DFT results

[HSE] tetragonal Ag₈Cr (I4/mmm, tetragonal), (001) surface plane, 6.1 Å thick layer: computed band gap = 0.00 eV
[r²SCAN] LuHOSe (P21/m), (010) surface, 5.8 Å film: computed band gap = 2.71 eV
[r2SCAN+D3(BJ)-ATM] rhombohedral Al₂BaZn (R3̄m, rhombohedral), (112̄0) surface plane, 4.3 Å thick layer: computed band gap = 0.00 eV
[HISS] orthorhombic CuK₂NbSe₄ (Fddd, orthorhombic), (100) surface plane, 4.3 Å thick layer (remark: doubtful: a missing or small moment may come from starting with too little spin, or none): computed band gap = 0.00 eV
[evGW@r2SCAN] orthorhombic GeO₅Sb₂ (Cmc2₁, orthorhombic): computed band gap = 4.48 eV
[HISS] InAlSe2 (P-1), (110) surface, 14.1 Å film: computed band gap = 1.52 eV
[HISS] trigonal As₂Se₃ (arsenic selenide) (P3̄m1, trigonal), atomically thin sheet, 3-layer stack: computed band gap = 1.23 eV; vs lab value: bulk As2Se3 (amorphous): optical gap = 1.8 eV (approximate)
[HSE] Cs2S (Pnma), (001) surface, 15.4 Å film: computed band gap = 2.31 eV
[r2SCAN+D4] cubic AgBiSr₂ (Fm3̄m, cubic) (remark: doubtful: the gap is so narrow that the bands may be crossed or inverted): computed band gap = 0.11 eV
[evGW0@r2SCAN] triclinic Al₂ClITe₂ (P1, triclinic): computed band gap = 3.69 eV
[HSE06+D3(BJ)] Si3GeS8 (I-42m): computed band gap = 2.40 eV
[HSEsol] rhombohedral MgTe (magnesium telluride) (R3̄m, rhombohedral), atomically thin sheet, 1-layer-thick film: computed band gap = 3.67 eV; vs lab value: bulk MgTe (F-43m): band gap = 3.5 eV (quoted in the Experimental column of Table 1)
[PBEsol+DMFT] GdFe2B2 (I4/mmm), (100) surface, 3.6 Å film (remark: 4f levels left out): computed band gap = 0.00 eV
[HSE] Pt2Cu, (0001) film, about 13 Å thick, with Ni for the outermost Pt: computed band gap = 0.00 eV
[r2SCAN+rVV10] hexagonal CrRu₃ (P6̄m2, hexagonal), (112̄0) surface plane, 6.7 Å thick layer: computed band gap = 0.00 eV
[DFT-LDA] ScAlGe (C2/m), (100) surface, 8.2 Å film: computed band gap = 0.00 eV
[r2SCAN+rVV10] NbAlC (P4/nmm), (110) surface, 6.6 Å film: computed band gap = 0.00 eV
[HSE] orthorhombic Li₃Sb (lithium antimonide) (Immm, orthorhombic): computed band gap = 1.18 eV; vs lab value: Li3Sb (hexagonal, P63/mmc): band gap = 1.0 eV (n-type)
[B1WC] monoclinic Sb₂Se₅ (antimony(V) selenide) (C2/m, monoclinic): computed band gap = 1.39 eV
[GGA-PBEsol] tetragonal Cu₅La₄Y (P4/mmm, tetragonal), (110) surface plane, 5.0 Å thick layer: computed band gap = 0.00 eV
[HISS] tetragonal CaInMg (P4/nmm, tetragonal), (100) surface plane, 13.3 Å thick layer: computed band gap = 0.00 eV
[HSE] orthorhombic BaGa₂Ni (Cmcm, orthorhombic), (001) surface plane, 3.5 Å thick layer: computed band gap = 0.00 eV
[HISS] tetragonal Br₂Cl₄PtTl₂ (I4/mmm, tetragonal), (101) surface plane, 17.1 Å thick layer: computed band gap = 3.10 eV
[r²SCAN] tetragonal Ge₂Ti₂V (P4/mbm, tetragonal), (100) surface plane, 9.8 Å thick layer: computed band gap = 0.00 eV
[rev-vdW-DF2] monoclinic La₂PtSn₂ (C2/m, monoclinic), (010) surface plane, 4.6 Å thick layer: computed band gap = 0.00 eV
[HSE] orthorhombic BaHfS₄Sr (Cmmm, orthorhombic): computed band gap = 1.51 eV
[PBEsol+DMFT] tetragonal CrIr₄PdRh₂ (P4̄m2, tetragonal): computed band gap = 0.00 eV
[HISS] tetragonal Al₄Fe₃ (I4/mmm, tetragonal), (100) surface plane, 5.9 Å thick layer: computed band gap = 0.00 eV
[DFT-LDA] tetragonal Mg₂Pt (I4/mcm, tetragonal), (101) surface plane, 18.9 Å thick layer: computed band gap = 0.00 eV
[GGA-PBEsol] tetragonal AgCuPdTa (P4/nmm, tetragonal): computed band gap = 0.00 eV
[MS2] Sn3TeO4Br2 (Amm2): computed band gap = 1.21 eV
[DFT-LDA] Ta2Nb2AsP7 (P1): computed band gap = 0.00 eV